Computed values

Cu2Sb (P4/nmm) by AM05 -> lattice constant a 3.949 Å, lattice constant c 6.062 Å [expt.: a = 3.992, c = 6.091 Å (tetragonal)]
rock-salt NaCl by vdW-DF3-opt2 -> bulk modulus 28 GPa [expt.: bulk modulus = 24.3 GPa]
tetragonal CsO2 (I4/mmm) by HSE06+D3 -> energy of formation -0.94 eV per atom [expt.: formation enthalpy = -286 kJ/mol (298 K)]
PrAlO3 (R-3c) by vdW-DF-cx -> energy of formation -3.44 eV per atom
NaBrO3 (P213) by GGA-PBEsol -> static permittivity 6.4 [expt.: static permittivity = 5.7 (298 K, unclamped, at 1 kHz)]
zinc-blende CuCl by HSEsol (remark: without LO-TO splitting) -> top optical phonon 170 cm⁻¹ [expt.: highest zone-centre phonon = 173 cm⁻¹ (single crystal, 80 K, Raman)]
cubic perovskite BaZrO3 by RPBE -> lattice constant a 4.261 Å [expt.: a = 4.192 Å (cubic perovskite)]
orthorhombic Sb2S3, r2SCAN+rVV10 optimized structure by PBE0 -> calculated least direct gap 2.57 eV [expt.: smallest direct gap = 1.72 eV (single crystal, optical absorption)]
cubic ThO2 by revTPSS -> volume 14.6 Å³ per atom [expt.: volume = 14.57 Å³/atom (diffraction)]
zircon-type YCrO4 by PBE+U -> bulk modulus 123 GPa [expt.: bulk modulus = 136 GPa (zircon, powder, 300 K, high-pressure XRD)]
In2Te3 (Imm2, no. 44) by GGA-PBE -> lattice constant a 4.461 Å, lattice constant b 13.413 Å, lattice constant c 6.390 Å
alpha-CsCl by HSEsol -> calculated least direct gap 6.53 eV [expt.: band gap = 8.3 eV]